First-principles data

crystal; space group; measured; theory; cell volume per atom [A^3/atom]
Al3 Ga1 Te5; R32; -; r²SCAN+rVV10; 30.9
Cu2 Ga1 S3; Fdd2; -; r²SCAN; 18.2
Ir2 O5 Si1; P-1; -; HSE; 10.8
B1 Te1; C2/m; -; HSE06+D3; 19.7
La12BiCuMg5Pt5O36; P-1; -; r²SCAN; 12.7
Cs1 F6 Ta1; R-3m; -; r²SCAN; 19.2
As2 Ni1 Pr1; P4/nmm; -; GGA-PBEsol; 19.2
B2 Mo1; R-3m; B2 Mo1 (P6/mmm): volume 8.27 Å³/atom (diffraction); r²SCAN; 9.5